Simulation summary

- monoclinic In<sub>2</sub>Ir<sub>5</sub>B<sub>4</sub> (Cm): r2SCAN unscreened intraband plasma energy 2.63 eV, smallest principal Drude plasma energy ħω_p 2.14 eV, energy of the lowest-lying plasmon 22.66 eV, solar-weighted absorptance of an optically thick sample 51 %, visible light transmittance of a 10 nm film 24 %, hyperbolic window width 0.00 eV
- tetragonal InIr<sub>2</sub>Y<sub>3</sub> (P4/mmm): r2SCAN number of electrons in occupied 5p states per In atom 2.3, occupied In 5p band centre relative to E<sub>F</sub> -2.09 eV
- trigonal Mn<sub>2</sub>RbCs<sub>3</sub>Br<sub>9</sub> (P-3m1): HSE06 largest absolute integrated magnetization in any Mn atomic sphere 4.32 μB
- monoclinic dysprosium oxide: HSE06 (remark: 4f levels left out) calculated E<sub>g</sub> 5.56 eV [expt.: Dy2O3 (Ia-3): band gap 4.9 eV (optical edge)]
- BaCa2Zn2 (Cmmm): r2SCAN interband ε<sub>2</sub> at 0.5 eV 48, interband ε<sub>2</sub> at 0.75 eV 32, interband ε<sub>2</sub> at 1 eV 24, interband ε<sub>2</sub> at 1.25 eV 19, interband ε<sub>2</sub> at 1.5 eV 12, interband ε<sub>2</sub> at 2 eV 8.4
- monoclinic AcO<sub>2</sub>H<sub>2</sub>Br (P2<sub>1</sub>/m): r2SCAN number of electrons in occupied 1s states per H atom 0.3, centroid of the occupied H 1s PDOS (E<sub>VBM</sub> = 0) -5.17 eV, number of electrons in occupied 4p states per Br atom 5.4, centroid of the occupied Br 4p PDOS (E<sub>VBM</sub> = 0) -1.08 eV
- monoclinic Pt<sub>6</sub>PdNi<sub>2</sub> (C2/m): r2SCAN modulus of the Ni atomic spin moment with SO coupling 1.21 μB
- trigonal Mn<sub>2</sub>TlCs<sub>3</sub>Cl<sub>8</sub> (P-3m1): r2SCAN+U+rVV10 maximum integrated spin magnetization within an atomic sphere 4.27 μB